DFT results

With r²SCAN, we obtain for NiScB4 (Pbam, No. 55) an interband ε2 (3 eV) of 12 and an interband ε2 (5 eV) of 7.8.
With r2SCAN+rVV10, we obtain for C12N2Br2F8 (P21/c, No. 14) an electrons per atom (filled shells, C 2p) of 2.3, a band centre from the valence band top (filled shells, C 2p) of -5.95 eV, an electrons per atom (filled shells, N 2p) of 3.2, a band centre from the valence band top (filled shells, N 2p) of -4.19 eV, an electrons per atom (filled shells, Br 4p) of 4.9 and a band centre from the valence band top (filled shells, Br 4p) of -2.75 eV.
With r²SCAN, we obtain for FeCrB (Fmmm, No. 69) a mean Bader charge (Cr) of 0.66 e, a mean Bader charge (Fe) of 0.22 e and a mean Bader charge (B) of -0.88 e.
Calculations on ThAg2Ba2Se5 (C2/m, No. 12) with r2SCAN+rVV10 yield a hole mass (along b) of 0.38 m_e, a hole mass (at 13° from a) of 1.1 m_e and a hole mass (at 13° from the normal to the ab plane) of 2.4 m_e.
With r2SCAN+rVV10 shifted to the HSE06 gap, we obtain for ZnK2Te2 (Ibam, No. 72) an onset of direct absorption at 1 per μm of 3.31 eV, a calculated onset above band gap of 0.41 eV, an onset of direct absorption at 10 per μm of 3.61 eV, a direct absorption at 589 nm of 0.00 per μm and an efficiency of an ideal solar cell 0.5 μm thick by direct absorption of 2.3 %.
Calculations on CdSrBaSb2 (Cmc21, No. 36) with r2SCAN+rVV10 yield a hole mass (along c) of 0.27 m_e, a hole mass (along a) of 0.46 m_e and a hole mass (along b) of 0.97 m_e.
In experiments on Cu2V2O7 (C2/c), the density is 3.86 g/cm³ (β (ziesite), measured specific gravity, synthetic). With r2SCAN+U, we obtain for ziesite (copper pyrovanadate) an energy above hull of 0.0 meV/atom and a density of 3.85 g/cm³.
With r²SCAN, we obtain for SnZrAu2 (I4/mmm, No. 139) an interband ε2 (0.5 eV) of 26, an interband ε2 (0.75 eV) of 27, an interband ε2 (1 eV) of 27, an interband ε2 (1.25 eV) of 28, an interband ε2 (1.5 eV) of 24 and an interband ε2 (2 eV) of 28.
Calculations on CoPb2TeO6 (P-1, No. 2) with r2SCAN+U yield a mean Bader charge (Pb) of 1.45 e, a mean Bader charge (Co) of 1.48 e, a mean Bader charge (Te) of 3.40 e and a mean Bader charge (O) of -1.30 e.
Calculations on Ga3Ir4HfY2 (P-4m2, No. 115) with r²SCAN yield a states at Fermi level with spin-orbit coupling of 0.46 per eV per atom.
With r²SCAN, we obtain for BiTi2Hf (P4/mmm, No. 123) a plasma frequency of 2.46 eV, a rms Fermi velocity of 2.44 ×10⁵ m/s, a resistivity times mean free path of 20.8 ×10⁻¹⁶ Ω m², a lowest plasma frequency of 2.36 eV, a highest plasma frequency of 2.65 eV and a resistivity times mean free path along best axis of 18.4 ×10⁻¹⁶ Ω m².
Calculations on Zn5CoHf6 (Immm, No. 71) with r²SCAN yield a sizes of spin moments (with spin-orbit coupling, Co) of 1.72 μB.
Calculations on TaZrC2 (P4/mmm, No. 123) with r²SCAN yield a resistivity times mean free path along worst axis of 10.6 ×10⁻¹⁶ Ω m².
Calculations on rock-salt thorium mononitride (Fm-3m, No. 225) with r²SCAN yield a daylight through a 10 nm film of 68 % and a mean interband ε2 from 800 to 2500 nm of 1.3.
As measured, KCrF3 (monoclinic perovskite (I112/m), C2/m) has an ordered moment of 3.34 μB (for Cr, 10 K, neutron powder diffraction). Calculations on tetragonal potassium chromium trifluoride with r2SCAN+U yield a largest spin moment within a sphere of 3.10 μB and a best other order less best altermagnet of -38 meV per magnetic atom.
Calculations on Ag2CuMnO4 (P2/m) with r2SCAN+U yield an elastic constant (C11) of 166 GPa, an elastic constant (C12) of 68.8 GPa, an elastic constant (C13) of 106 GPa, an elastic constant (C22) of 272 GPa, an elastic constant (C23) of 96.7 GPa and an elastic constant (C33) of 389 GPa.